DFT results

Compound  Symmetry  Case  Theory  Result  experiment
TiCo6Al5  #65  -  r²SCAN  a-axis lattice constant 4.017 Å; b lattice parameter 12.06 Å; c-axis lattice parameter 5.706 Å; crystal density 6.445 g/cm^3; ⟨d_NN⟩ 2.456 Å; minimum nearest-neighbour distance 2.454 Å  -
Mn3Pt5  #10  -  PBEsol  a-axis lattice constant 5.425 Å; b lattice parameter 3.857 Å; c-axis lattice parameter 5.437 Å  -
Ni3Cu2Al3  #2  -  r²SCAN  a-axis lattice constant 5.024 Å; b lattice parameter 6.572 Å; c-axis lattice parameter 6.589 Å; crystal density 6.745 g/cm^3; ⟨d_NN⟩ 2.442 Å; minimum nearest-neighbour distance 2.422 Å  -
CsCoS2  #71  Cl dopant on a S site (site 1 of 2), 1 of 16 replaced  r²SCAN  a-axis lattice constant 5.358 Å; b lattice parameter 7.271 Å; c-axis lattice parameter 12.15 Å; average distance from the dopant site to its 2 nearest neighbors 2.359 Å; change in average atomic volume 0.437 %  -
Au8Ga2Sb  #2  -  PBEsol  a-axis lattice constant 3.837 Å; b lattice parameter 6.548 Å; c-axis lattice parameter 8.305 Å  -
KNa2YI6  #146  -  r²SCAN  a-axis lattice constant 8.064 Å; c-axis lattice parameter 22.25 Å  -
IrRh6Pd  P4/mmm  Ni substituting for Pd, 1 in 4  r²SCAN  a-axis lattice constant 3.803 Å; c-axis lattice parameter 7.632 Å; average distance from the dopant site to its 12 nearest neighbors 2.675 Å; change in average atomic volume -0.844 %  -
Cu2SnSSe2  #8  -  PBEsol  a-axis lattice constant 6.784 Å; b lattice parameter 11.80 Å; c-axis lattice parameter 6.495 Å  -
EuMg2Sb2  #164  As dopant on a Sb site, 16.7% As doping  PBEsol  a-axis lattice constant 4.620 Å; c-axis lattice parameter 7.442 Å; average distance from the dopant site to its 7 nearest neighbors 2.912 Å; change in average atomic volume -2.912 %  -
FeGe2  I4/mcm  Sb substituting for Fe, 1 in 8  r²SCAN  a-axis lattice constant 6.089 Å; c-axis lattice parameter 5.065 Å; average distance from the dopant site to its 10 nearest neighbors 2.799 Å; change in average atomic volume 9.020 %  -
Pd4Au5  -  thin film exposing the (001) face, ~12 Å thick ({100} of the parent cubic lattice)  PBEsol  a-axis lattice constant 2.836 Å; b lattice parameter 8.478 Å; ⟨d_NN⟩ 2.784 Å; thickness t measured between outermost atomic centres 10.06 Å  -
Cu2Al2S3Se  #5  Mn dopant on a Cu site, 1 of 8 replaced  r²SCAN  a-axis lattice constant 11.88 Å; b lattice parameter 5.396 Å; c-axis lattice parameter 5.399 Å; average distance from the dopant site to its 4 nearest neighbors 2.407 Å; change in average atomic volume 1.075 %  -
Sr3PtPd8  C2/m  -  r²SCAN  a-axis lattice constant 9.475 Å; b lattice parameter 5.471 Å; c-axis lattice parameter 9.477 Å  -
HgZn3Te4  #25  Br dopant on a Te site (next to 2 Hg and 2 Zn), 1 of 16 replaced  r²SCAN  a-axis lattice constant 4.370 Å; b lattice parameter 8.808 Å; c-axis lattice parameter 6.318 Å; average distance from the dopant site to its 4 nearest neighbors 2.934 Å; change in average atomic volume 0.906 %  -
IrRhCoAl3  #99  -  r²SCAN  a-axis lattice constant 2.949 Å; c-axis lattice parameter 8.759 Å; crystal density 9.483 g/cm^3; ⟨d_NN⟩ 2.526 Å; minimum nearest-neighbour distance 2.481 Å  -
Sc6ZnTe2  #189  Hf dopant on a Sc site (12-fold site), 1 of 18 replaced  r²SCAN  a-axis lattice constant 7.745 Å; c-axis lattice parameter 3.848 Å; average distance from the dopant site to its 12 nearest neighbors 3.138 Å; change in average atomic volume -0.278 %  -
M-type GdTaO4  -  S dopant on an O site (4-fold site), 1 of 16 replaced  PBEsol  a-axis lattice constant 7.137 Å; b lattice parameter 11.15 Å; c-axis lattice parameter 5.151 Å; average distance from the dopant atom to the nearest neighboring atom 2.389 Å; change in average atomic volume 4.728 %  -
Hf3ZrTiN5  #160  -  r²SCAN  a-axis lattice constant 3.177 Å; c-axis lattice parameter 38.80 Å  -
Mg2Zn5S7  #160  Li dopant on a Zn site (site 5 of 5), 1 of 15 replaced  r²SCAN  a-axis lattice constant 3.856 Å; c-axis lattice parameter 66.69 Å; average distance from the dopant site to its 4 nearest neighbors 2.405 Å; change in average atomic volume 0.079 %  -
YPtAuIn  #216  -  r²SCAN  a-axis lattice constant 6.860 Å  -
Co4Pt4Ni  #139  -  PBEsol  a-axis lattice constant 7.923 Å; c-axis lattice parameter 3.637 Å  -
alpha-TeVO4  -  -  HSE06  a-axis lattice constant 5.133 Å; b lattice parameter 4.952 Å; c-axis lattice parameter 12.62 Å  a = 4.381, b = 13.509, c = 5.442 Å (monoclinic beta, 300 K, synchrotron powder XRD, on the paper's own axes)
9R-BaRuO3  -  Hf dopant on a Ru site (site 1 of 2), 1 of 6 replaced  r²SCAN  a-axis lattice constant 5.798 Å; c-axis lattice parameter 21.72 Å; average distance from the dopant site to its 6 nearest neighbors 2.078 Å; change in average atomic volume 2.407 %  -
α-CaF2  -  Gd dopant on a Ca site, 1 of 8 replaced  PBEsol  a-axis lattice constant 5.470 Å; average distance from the dopant site to its 8 nearest neighbors 2.379 Å; change in average atomic volume 2.782 %  -